DFT results

Within MS-PBEl, the point defect Se_Te in rhombohedral La2BiTe [R-3m] (1 of 7 replaced) is found to have an electronic DOS in a window of about ±0.4 eV centered on the Fermi energy of 0.464 states/eV per atom.

Within HISS, a vanadium atom occupying a Sc lattice site (next to 4 As and 2 Se) in orthorhombic Sc5As2Se2 [Cmce] (1 of 20 replaced) is found to have an electronic DOS in a window of about ±0.4 eV centered on the Fermi energy of 0.512 states/eV per atom.

a (0001)-oriented hexagonal AmCl3 surface [P6_3/m] (8.2 Å thick film) was studied in MVS, where its magnetic moment equals 1.5 Bohr magnetons per atom.

The (100) surface of Sc2Cr2CSi2 [C2/m] (4.2 Å film) was studied in vdW-DF-cx, where its magnetic moment equals 0.8 Bohr magnetons per atom.

hexagonal ScV2B6 [P6/mmm] was studied in GGA-PBEsol, where its volume equals 8 Å³ per atom.

orthorhombic La5NiTe2 [Pbam] was studied in GGA-PBEsol, where its volume equals 29 Å³ per atom.

a (100)-oriented tetragonal BaMgAgGe2 surface [I-4m2] (9.0 Å thick film) was studied in r²SCAN, where its electronic DOS in a window of about ±0.2 eV centered on the Fermi energy equals 0.407 states/eV per atom.

AlB2-type CrB2 was studied in HSE, where its electronic DOS in a window of about ±0.2 eV centered on the Fermi energy equals 0.165 states/eV per atom, its degree of spin polarisation around EF equals 28.23 % and its maximum local spin moment equals 2.244 Bohr magnetons. Experimentally, it has an ordered moment of 0.5 μB (hexagonal C32 (AlB2-type), single crystal, for Cr, neutron scattering).

Within mBEEF, a (100)-oriented tetragonal Nb3Al2 surface [P4/mbm] (17.4 Å thick film) (remark: doubtful: it includes the strain energy of another functional's geometry) is found to have a specific surface energy of 2.5 J m⁻².

Within RPA@PBEsol, tetragonal Mn2Co4SiGe [P4/mmm] (remark: doubtful: it includes the strain energy of another functional's geometry) is found to have an E_mix (ref. MnCo2Si and MnCo2Ge, both Fm-3m) of -5.881 meV atom⁻¹.

The (010) surface of Te [P212121] (4.2 Å film) was studied in HSE, where its electron affinity χ equals 4.2 eV. In the lab, Te (P3121) shows an electron affinity of 4.44 eV (298 K).

Within r²SCAN, the neutral point defect Mg_Cu in orthorhombic Mg3PdCu [Cmcm] (30-atom simulation cell) is found to have an electronic DOS in a window of about ±0.4 eV centered on the Fermi energy of 0.307 states/eV per atom.